Computed values

Crystal; Symmetry; Case; lab value; Theory; Remark; Result
Al2La2O2Se3S; Pmc21; on the lattice of La2Ga2O2Se3S; -; r²SCAN+D3(BJ); -; computed smallest direct gap 1.952 eV
TaZrAg; Cmme; -; -; PET-OMAD-S (machine-learned potential); -; "shear modulus (Hill average) 19.34 GPa; Young's modulus (Hill average) 55.06 GPa; Poisson's ratio (Hill average) 0.423; longitudinal speed of sound in a polycrystal 3.581 km/s; transverse speed of sound in a polycrystal 1.307 km/s; elastic Debye temperature 166.8 K"
V3WC4; Pmm2; -; -; DFT-LDA; -; formation energy -0.14 eV/atom
KSnH; Ama2; -1% biaxial strain in the (001) plane; -; DFT-LDA; -; volume 24.7 Å³/atom
AlRbCl6; P1; -; -; DFT (PBEsol); -; formation energy -1.38 eV/atom
FeGe2 (iron digermanide); I4/mcm; -; band gap 0 eV (metallic, no gap); DFT (PBEsol); -; computed band gap 0.00 eV
VCr2; Fd-3m; -; -; SG4; -; volume 12.2 Å³/atom
Sn2Li2Se3; C2/m; -; -; DFT (PBEsol); -; volume 23.3 Å³/atom
WO2; Fm-3m; -; -; DFT (PBEsol); -; density of states within about 0.4 eV of the Fermi level 1.229 states/eV per atom
AlBP2; R3m; +3.6% shear strain between [1-100] and [0001]; -; DFT (PBEsol); -; "energy relative to the unstrained cell 3.796 meV/atom; shear stress 2.110 GPa"
zinc-blende beryllium telluride; -; +6.75% shear strain between [110] and [001]; -; PBEsol+D3(BJ); -; static dielectric constant 8.5
AlGa3P2Sb2; Amm2; on the lattice of Ga3AlP2As2; -; r²SCAN0; -; computed band gap 1.84 eV
GaAl3N2P2; Pm; -; -; DFT-LDA; -; hole mass (harmonic mean over directions) 0.414 m_e
NbIrPb; F-43m; -; -; DFT-LDA; without LO-TO splitting; highest zone-center phonon frequency 186 cm-1
RbKBaSrBr6; R3; -; -; HSE06+BSE; -; refractive index at 589 nm with excitons 1.841
Ir2PtNi; I-4m2; +1.5% biaxial strain in the (001) plane; -; DFT (r2SCAN); -; lowest optical phonon at the zone centre (negative if imaginary) 136.3 cm⁻¹